Simulation summary

Crystal; Symmetry; System; Theory; Result; experiment
AgSbP₂Se₆; P-31c; -; HSE06 hybrid DFT; calculated energy band gap 1.62 eV; -
SrBiO₂Cl; I4₁/amd; -; r2SCAN meta-GGA; "calculated density 6.04 g/cm³; energy relative to competing phases -50 meV/atom; cohesive energy 4.44 eV atom⁻¹"; -
nickel osmium selenide (NiOsSe₄); P2₁/c; -; PBEsol+DMFT at 600 K with a fixed double counting, paramagnetic; "DMFT gap in the paramagnetic phase 0.0 eV; DMFT mass enhancement 1.8; DMFT Sommerfeld coefficient Cel/T per formula unit 13.4 mJ/(mol K²); largest single-axis instantaneous local moment from dynamical mean-field theory 1.07 μ_B; largest PM-state long-lived site magnetic moment along one axis calculated with DMFT 0.5 μ_B"; -
Ag2GeS3; Cmc21; -; r2SCANh; "calculated lowest direct bandgap 1.82 eV; calculated density 4.76 g/cm³; energy relative to competing phases -1 meV/atom"; smallest direct gap = 2.13 eV (powder, UV-vis diffuse reflectance), density = 4.828 g/cm³ (orthorhombic, calculated from lattice parameters, X-ray)
S₁₈Cl₂; C2; -; r2SCAN+D4; V/N 26.7 Å³/atom; -
CaBiO3; P3; -; r2SCAN meta-GGA; V/N 14.4 Å³/atom; -
(PBr₃)(P₄O₉); R3m; -; r2SCAN+D3; calculated density 2.67 g/cm³; -
Rh₃Pb₂Bi intermetallic; P-62m; -; r2SCAN meta-GGA; formation energy -0.11 eV atom⁻¹; -
AgBr2; R-3m; -; HSEsol; net spin moment 0.00 μB per atom; -
B2 YMg; -; -; r2SCAN meta-GGA; V/N 27.8 Å³/atom; volume = 27.37 Å³/atom (diffraction)
chromium oxide (Cr₅O₈); P-1; -; r2SCAN+U; V/N 9.8 Å³/atom; -
Cs3NiO4; Imm2; -; r2SCAN+rVV10; "largest atom-resolved magnetic moment 2.12 μ_B; volume magnetization μ0M 0.00 T; E(lowest non-FM order) − E(FM) -6 meV per magnetic atom"; -
magnesium chromium arsenide (MgCrAs); P4/nmm; -; r2SCAN meta-GGA; "largest atom-resolved magnetic moment 3.38 μ_B; volume magnetization μ0M 0.00 T; absolute value of the spin polarization at EF 0.0 %; E(lowest non-FM order) − E(FM) -438.4 meV per magnetic atom"; -
potassium cobalt oxide (KCoO₂); P4/nmm; double counting: following, kelvin: 600; PBEsol+DMFT at 600 K, paramagnetic; "DMFT gap in the paramagnetic phase 2.5 eV; largest PM-state long-lived site magnetic moment along one axis calculated with DMFT 3.6 μ_B; largest single-axis instantaneous local moment from dynamical mean-field theory 3.68 μ_B"; -
BiCdO2I; I4mm; -; r2SCAN+rVV10; "calculated density 7.83 g/cm³; energy relative to competing phases 28 meV/atom; cohesive energy 3.37 eV atom⁻¹"; -
MnThI6; R-3; -; r2SCAN+U; calculated lowest direct bandgap 2.75 eV; -
rubidium mercury oxide (Rb₂HgO₂); P4₂/mcm; -; HSE06 hybrid DFT; calculated energy band gap 3.43 eV; -
CeCuF6; C2/m; -; r2SCAN+rVV10; "largest atom-resolved magnetic moment 0.80 μ_B; volume magnetization μ0M 0.00 T; E(lowest non-FM order) − E(FM) -1 meV per magnetic atom"; -
technetium manganese phosphide (TcMn₂P₂); P4₂/nmc; -; r2SCAN meta-GGA; "calculated density 6.72 g/cm³; energy relative to competing phases 89 meV/atom; cohesive energy 4.39 eV atom⁻¹; N(EF) 0.47 per eV per atom"; -
Y6Ir2Al; Immm; no spin; r2SCAN meta-GGA; formation energy -0.62 eV atom⁻¹; -
PbZr(BO₃)₂; R32; -; r2SCAN meta-GGA; calculated energy band gap 4.28 eV; -
PaAsTe; P4/nmm; -; r2SCAN meta-GGA; V/N 26.0 Å³/atom; -
MgFeTi2O6; R3; -; DFT (PBE); net spin moment 0.40 μB per atom; -
sodium nickel oxide (Na₂Ni₃O₅); C2/m; -; r2SCAN+U; V/N 9.6 Å³/atom; -
CsFe(CO₃)₂; I-42d; -; r2SCAN meta-GGA; "calculated density 3.19 g/cm³; energy relative to competing phases 38 meV/atom; cohesive energy 5.38 eV atom⁻¹"; -
sodium rhodium oxide (NaRhO₂); R-3m; -; DFT (PBE); V/N 11.2 Å³/atom; volume = 10.75 Å³/atom (diffraction)
cesium palladium sulfide (Cs₃Pd₆S₈); Amm2; -; r2SCAN meta-GGA; V/N 28.4 Å³/atom; -
BaCuB₂O₅; C2; -; DFT (PBE); formation energy -2.20 eV atom⁻¹; -
Be₂As₂O₇; Cmmm; -; r2SCAN+rVV10; compression modulus 188 GPa; -
calcium manganese tin oxide (Ca₂MnSnO₆); P2₁/c; -; r2SCAN+U; "largest atom-resolved magnetic moment 2.64 μ_B; volume magnetization μ0M 0.31 T; E(lowest non-FM order) − E(FM) 3 meV per magnetic atom"; -
lithium beryllium hydride (LiBe₂H₅); P2; -; DFT (PBE); formation energy -0.14 eV atom⁻¹; -
titanium iron silicide (Ti₃Fe₉Si₄); Pm-3m; double counting: fixed, kelvin: 600; PBEsol+DMFT at 600 K with a fixed double counting, paramagnetic; "DMFT gap in the paramagnetic phase 0.0 eV; largest PM-state long-lived site magnetic moment along one axis calculated with DMFT 2.4 μ_B; largest single-axis instantaneous local moment from dynamical mean-field theory 2.61 μ_B"; -